Calculated properties

Compound & Space group & System & experimental value & Functional & Remark & Result \\
\hline
Ga2NP & No. 164 & at 3 GPa & - & rev-vdW-DF2 & - & average DOS within approximately ±0.2 eV of the Fermi level 0.253 states/eV per atom \\
δ-ZrH2 & Fm-3m & - & - & r²SCAN & doubtful: the cell is unstable against strain in DFT & c11 102.0 GPa; c12 158.8 GPa; c44 -16.44 GPa \\
ilmenite-type manganese metastannate & - & - & volume = 12.02 Å³/atom (diffraction) & rigid-ion Morse (force field) & - & V/N 12 Å3/atom \\
Ba3Cd2Sb4 & No. 12 & +2% uniaxial strain along [010], other dimensions held & - & GGA-PBE & - & energy relative to the unstrained structure 2.203 meV/atom; uniaxial stress (tension positive) 1.065 GPa \\
rutile stannic oxide & - & +1% biaxial strain in the (001) plane & unstrained SnO2 (P42/mnm): volume = 11.91 Å³/atom (diffraction) & rigid-ion Morse (force field) & - & V/N 12 Å3/atom \\
AgSbHf2O6 & No. 146 & - & - & CHGNet 0.3.0 (machine-learned potential) & - & Voigt–Reuss–Hill shear modulus 29.32 GPa; E_Hill 79.22 GPa; c11 145.1 GPa; c12 77.83 GPa; c13 62.25 GPa; c33 114.2 GPa \\
zirconium orthosilicate & No. 119 & - & ZrSiO4 (zircon, tetragonal, I41/amd): highest zone-centre phonon = 1008 cm⁻¹ (Raman spectroscopy) & MACE-MPA-0+D3(BJ) (machine-learned potential) & without LO-TO splitting & highest-frequency Γ mode without LO–TO splitting 771 cm^-1 \\
CdHgSeTe & No. 160 & - & - & optB86b-vdW & doubtful: it includes the strain energy of another functional's geometry & formation energy per atom -0.3 eV/atom \\
LiVO2 & No. 166 & -3% uniaxial strain along [0001] & - & r²SCAN & - & average DOS within approximately ±0.2 eV of the Fermi level 0.508 states/eV per atom; average Fermi velocity 2.874 10⁵ m/s; energy relative to the unstrained structure 6.796 meV/atom; uniaxial stress (tension positive) -8.219 GPa \\
NbMoSe4 & - & atomically thin sheet & - & vdW-DF-cx & - & average DOS within approximately ±0.2 eV of the Fermi level 0.663 states/eV per atom \\
Ta6RuCo6Ga16 & No. 225 & - & - & GGA-PBE & - & max. atomic spin moment m_s 0.000 μ_B \\
NbCoNi2Al2 & Amm2 & - & - & GGA-PBEsol & - & V/N 13 Å3/atom \\
alpha-gallium(III) oxide & No. 167 & +1.5% uniaxial strain along [1-100] & unstrained Ga2O3 (C2/m): volume = 10.44 Å³/atom (273 K, diffraction) & MACE-MPA-0 (machine-learned potential) & - & V/N 10 Å3/atom \\
TaGaP & No. 189 & +0.5% uniaxial strain along [0001] & - & r²SCAN & - & average DOS within approximately ±0.2 eV of the Fermi level 0.433 states/eV per atom \\
NaGaTe2 & No. 160 & - & - & PET-MAD-S 1.6 (machine-learned potential) & doubtful: it includes the strain energy of another functional's geometry & formation energy per atom -0.3 eV/atom \\
Mg2ZnO3 & P-3m1 & +1% biaxial strain in the (11-20) plane & - & PBEsol+D3 & - & calculated direct gap E_g,dir 3.002 eV \\
RuNiCuAl3 & No. 38 & - & - & GGA-PBEsol & - & V/N 13 Å3/atom \\
GeSe & - & sheet, +4.8% uniaxial strain along a shortest lattice vector & - & optB86b-vdW & without LO-TO splitting & highest-frequency Γ mode without LO–TO splitting 235 cm^-1 \\
hexagonal diamond silicon & No. 194 & -0.5% uniaxial strain along [1-100] & unstrained Si (Fd-3m): volume = 20.02 Å³/atom (298 K, diffraction) & GGA-PBEsol & - & V/N 20 Å3/atom \\
PbAl2ZrSe6 & No. 121 & - & - & SevenNet-0 (machine-learned potential) & - & lowest optical-branch frequency at the BZ center (negative for an imaginary mode) -124.2 cm^-1 \\
β-tin & No. 141 & -1% biaxial strain in the (001) plane & - & r²SCAN & - & average DOS within approximately ±0.2 eV of the Fermi level 0.445 states/eV per atom; average Fermi velocity 13.19 10⁵ m/s \\
2H-germanium & - & +1.2% biaxial strain in the (0001) plane & unstrained Ge (4-layer polytype, P63/mmc): highest zone-centre phonon = 299 cm⁻¹ (powder, Raman) & LAK & without LO-TO splitting & highest-frequency Γ mode without LO–TO splitting 289 cm^-1 \\
HfNbMo2 & No. 10 & - & - & SevenNet-l3i5 (machine-learned potential) & - & V/N 18 Å3/atom \\
MnCoB8 & P2/m & - & - & GGA-PBE & - & average DOS within approximately ±0.2 eV of the Fermi level 0.352 states/eV per atom; spin polarization around the Fermi energy -3.97 %; max. atomic spin moment m_s 0.602 μ_B \\